DFT results

According to PET-OMat-S (machine-learned potential), CsRbNa₂Cd₂O₄ [C2] (-1.2% (001) biaxial strain) has a volume of 19.2 Å³/atom.
According to OFR2, NaUO₄ [R3̄m] (+3.6% (0001) biaxial strain) has a volume of 13.6 Å³/atom. In the lab, unstrained NaUO4 (R-3m) shows a volume of 13.28 Å³/atom (diffraction).
At the GAM level, CsRbIrCl₄Br₂ [I4̄m2] shows a volume of 31.8 Å³/atom.
According to r²SCAN, Y₂Al₃GaN₆ [P4mm] (under 5 GPa) has a volume of 10.9 Å³/atom.
According to r²SCAN+D3(BJ), Sn₃S₃Se₂Te [P3m1] (-1.6% (0001) biaxial strain) has a volume of 25.1 Å³/atom.
According to GGA-PBEsol, In₂Ga₂BAs₅ [Cm] (uniaxial strain ∥ [100]: -1%) has a volume of 22.4 Å³/atom.
According to GGA-PBEsol, KAsSn2O6 [Amm2] (at 6 GPa) has a volume of 12.9 Å³/atom.
At the GGA-PBEsol level, Tl₂In₂SbTe₃ [Imm2] shows a volume of 29.7 Å³/atom.
According to EAM (force field), Ti₃Mo₂Al [P4/mmm] (under 8 GPa) (remark: doubtful: it relaxed to a cell whose proportions differ from the given one's by over 8%) has a volume of 16.0 Å³/atom.
At the MACE-MPA-0 (machine-learned potential) level, Pt5Ag [P4/mmm] (+1.6% biaxial strain in the (100) plane) shows a volume of 16.3 Å³/atom.
At the optPBE-vdW level, güggenite (MgCu₂O₃) shows a volume of 10.4 Å³/atom. Measurements on it find a volume of 9.94 Å³/atom (diffraction).
At the GFN1-xTB (tight binding) level, Nb2MoWS6Se2 [P1] (-1% biaxial strain in the (001) plane) shows a volume of 16.5 Å³/atom.